Calculated properties

monoclinic calcium tungsten oxide (Ca₃WO₆) [C2/m], uniaxial [100] strain of +1.5% by AK13 => calculated Eg^dir 3.750 eV
rhombohedral ordered Ga₀.₅Al₀.₅N [R3̄m], P = 3 GPa by r2SCAN meta-GGA => calculated Eg^dir 3.280 eV
hexagonal lithium copper sulfide (LiCuS) [P6₃/mmc] by HSE06 hybrid DFT => calculated Eg^dir 2.038 eV
orthorhombic PNO [I2₁2₁2₁], (010) plane strained biaxially by -1% by HSEsol => calculated Eg^dir 7.149 eV
monoclinic cesium gallium selenide (CsGaSe₂) [C2/c], P = 2 GPa by r²SCAN50 => calculated Eg^dir 6.188 eV
monoclinic ordered Hf₀.₂Ti₀.₈S₂ [C2/m], (001) plane strained biaxially by -0.8% by GW (G0W0 from r²SCAN) (remark: doubtful) => calculated Eg^dir 1.004 eV
Ca3STe2 [P-3m1] by evGW0@r²SCAN => calculated Eg^dir 4.037 eV
hexagonal potassium thallium sulfide (KTlS₂) [P6̄m2] by SCAN => calculated Eg^dir 1.960 eV
monoclinic ordered Cu₂Sn₀.₅Si₀.₅S₃ [Cm], biaxially strained by -3.6% in the (001) plane, cell otherwise fixed by HSE06 hybrid DFT => calculated Eg^dir 1.656 eV, total energy per atom referenced to zero strain 27.36 meV atom⁻¹, mean in-plane stress σ∥ (positive = tensile) -6.899 GPa [expt.: unstrained Cu2Sn0.5Si0.5S3 (alloy, Cc): band gap = 1.4 eV]
rhombohedral ZnIn₄P₄Se [R3m] by HSE06 hybrid DFT => calculated Eg^dir 1.315 eV, directional harmonic mean hole mass ⟨1/mh*⟩⁻¹ 0.229 mₑ
trigonal beryllium cadmium selenide (BeCd₂Se₃) [P3m1] by M06-SX => calculated Eg^dir 1.999 eV
CsIrSe2 [R-3m] by HSE06 hybrid DFT => calculated Eg^dir 2.133 eV